With PBEsol, we obtain for CaCu4SbAs (space group Cmmm) a calculated band gap of 0.0 eV.
Calculations on CoPtNi2Ag4 (space group I4mm) with PBEsol+SOC yield a calculated band gap of 0.0 eV.
With sX-LDA, we obtain for C18H14O2Se2 (space group P-1) (lattice fixed to that of C18H14O2S2) a calculated band gap of 0.8 eV.
With AM05, we obtain for Ba4HgPb2 (space group R-3m) a calculated band gap of 0.2 eV.
Calculations on MoNiAg2Al6 (space group Amm2) with HISS yield a calculated band gap of 0.0 eV.
With HSE06, we obtain for MnGa2Se4 (space group I-4) (-0.5% uniaxial strain along [001]) a calculated band gap of 2.5 eV. In experiments on unstrained MnGa2Se4 (defective chalcopyrite, I-4), the band gap is 2.67 eV (single crystal, 0 K, temperature-dependent optical absorption).
With GW (G₀W₀@r2SCAN), we obtain for CaAg2SnTe4 (space group I-42m) a calculated band gap of 1.5 eV.
With PBEsol, we obtain for RuAl2 (space group I4/mmm) (+1.5% isotropic strain within the (100) plane) a calculated band gap of 0.0 eV. In experiments on unstrained RuAl2 (Fddd), the band gap is 0.3 eV (polycrystal, 95% dense, Arrhenius fit of resistivity above 500 K).
With HSE06, we obtain for Fe5Pb (space group P4/mmm) (spins alternating (110) planes) a calculated band gap of 0.0 eV.
Calculations on Ag2BrI (space group P4/mmm) with HSE06 yield a calculated band gap of 1.7 eV.
Calculations on hexagonal diamond Si (space group P63/mmc) (-1.2% biaxial strain in the (11-20) plane) with mBJ yield a calculated band gap of 0.8 eV. Experiment gives unstrained Si (4-layer polytype, P63/mmc) a band gap of 1.2 eV (optical transmission).
With PBE0, we obtain for ScAgCu2F8 (space group I-4) a calculated band gap of 3.7 eV.
Calculations on Li10Zn4O9 (space group P4_2/nmc) (biaxially strained by +1.5% in the (001) plane, cell otherwise fixed) with HSE06 yield a calculated band gap of 4.0 eV.
Calculations on Cu2MnZrS4 (space group Fmm2) with HSE06 yield a calculated band gap of 2.4 eV.
Calculations on ZnNiO2 (space group Pmmm) with HSE06 yield a calculated band gap of 3.2 eV.
Calculations on NpIr2Si2 (space group P4/nmm) (uniaxially strained by +1.5% along [001]) with HSE06 (remark: not the ground state) yield a calculated band gap of 0.0 eV.
Calculations on K5AuCl4 (space group C2/m) with r2SCAN yield a calculated band gap of 3.8 eV.
With AM05, we obtain for Co5AlCu (space group I4mm) a calculated band gap of 0.0 eV.
Calculations on cadmium silicon phosphide chalcopyrite (uniaxially strained by -0.8% along [110]) with GW (G₀W₀@r2SCAN) yield a calculated band gap of 2.1 eV. As measured, unstrained CdSiP2 (I-42d) has a band gap of 2.2 eV.
Calculations on CuCPS (space group R3m) (R3m chemical order, 40% hetero-pairs) with HSE06 yield a calculated band gap of 1.3 eV.
Calculations on SiTe3 (space group P4/mmm) with HSE06 yield a calculated band gap of 0.0 eV.
With LDA, we obtain for C10H4F2O2Te (space group Pnma) a calculated band gap of 2.8 eV.
With r2SCAN, we obtain for Zr5TaRu8Ga2 (space group P2/m) (+2.4% biaxial strain in the (100) plane, other dimensions held) a calculated band gap of 0.0 eV.
Calculations on BaCaPb4 (space group Pnma) (biaxially strained by +4.5% in the (010) plane, cell otherwise fixed) with HSE06 yield a calculated band gap of 0.0 eV.